Calculated properties

crystal, space group, case, theory, remark, result, measured
ringwoodite (Mg₂SiO₄), -, -1% biaxial strain in the (001) plane, PBE, doubtful, directionally averaged hole effective mass (harmonic mean) 8.751 m0, -
Ba₂CaTi₃O₉, P4/mmm, -, vdW-DF-C09, -, directionally averaged hole effective mass (harmonic mean) 1.583 m0, -
GaInO₃, R3c, -, mBJ, doubtful, directionally averaged hole effective mass (harmonic mean) 1.899 m0, -
SbSBr, Pnma, -2% biaxial strain in the (010) plane, PBE+D3(BJ), -, directionally averaged hole effective mass (harmonic mean) 0.635 m0; strain energy 3.029 meV/atom; average in-plane stress (tensile positive) -0.913 GPa, -
H₄CoO₂BrCl, Cm, -, MS2, doubtful, directionally averaged hole effective mass (harmonic mean) 1.830 m0, -
3R-WS2, R3m, -2.25% biaxial strain in the (0001) plane, r2SCAN+D3(BJ), -, directionally averaged hole effective mass (harmonic mean) 0.745 m0; strain energy 18.52 meV/atom; average in-plane stress (tensile positive) -7.593 GPa, "WS2 (single-layer 2H, P63/mmc): hole mass 0.45 m_e (monolayer, doped, 85 K, ARPES)"
rutile TiO₂, P4₂/mnm, +1.2% biaxial strain in the (110) plane, PBEsol, -, directionally averaged hole effective mass (harmonic mean) 3.255 m0, "unstrained TiO2 (anatase, I41/amd): hole mass 0.8 m_e (298 K)"
GeSe, -, "sheet, +0.75% biaxial strain in its plane", PBE, -, "directionally averaged hole effective mass (harmonic mean) 0.230 m0; strain energy 0.457 meV/atom; average in-plane stress σ2D (+ tensile, − compressive) 0.378 N/m", -
CuGaCl₄, P2/m, -, r2SCAN, doubtful, directionally averaged hole effective mass (harmonic mean) 5.392 m0, -
ordered Ga₀.₅Al₀.₅As, P3m1, -, PBE, -, directionally averaged hole effective mass (harmonic mean) 0.142 m0, -
In₂Ga₂SSe₃, -, "atomically thin sheet, -0.75% biaxial strain in its plane", RPBE, doubtful, directionally averaged hole effective mass (harmonic mean) 2.596 m0, -
BaCa₂Ti₃O₉, Cmmm, on the lattice of BaSr2Ti3O9, r2SCAN, doubtful, directionally averaged hole effective mass (harmonic mean) 1.201 m0, -
ordered Sn₁.₅Ge₁.₅N₄, P6̄, +2% biaxial strain in the (0001) plane, PBE, doubtful: the gap is so narrow that the bands may be inverted, directionally averaged hole effective mass (harmonic mean) 1.120 m0, -
CsAgFCl, P4/mmm, -, PBEsol, doubtful, directionally averaged hole effective mass (harmonic mean) 0.925 m0, -
Cs₂PbZnBr₆, P4/mmm, -, PBE, -, directionally averaged hole effective mass (harmonic mean) 0.219 m0, -
InGaScAlO₆, Cm, "+2.4% biaxial strain in the (001) plane, other dimensions held", r2SCAN, -, directionally averaged hole effective mass (harmonic mean) 2.911 m0, -